First-principles data

At the LDA level, silver selenide (Cmce) shows a volume of 18.9 Å³ per atom. When Ag2Se (P212121) is measured, the volume is 19.86 Å³/atom (290 K, diffraction).

At the PBE0@PBE level, Ge3C5 (Cm) (remark: doubtful: the step to a band edge, which was taken from another method's bands, may not hold here) shows a calculated band gap of 1.58 eV.

At the PW91 level, TiVO4 (Pc) (+3% biaxial strain in the (010) plane, other dimensions held) (remark: doubtful: the average over energy may be far from the value at the Fermi level itself, and can even change the other way) shows a spin polarisation near the Fermi level of 95.09 %.

According to GGA-PBE, Ba3ZrTi2O9 (Cmmm) (+1.6% uniaxial strain along [100]) has a longest distance from O to its first shell of neighbours of 2.139 Å and a mean transverse strain of -0.352 %.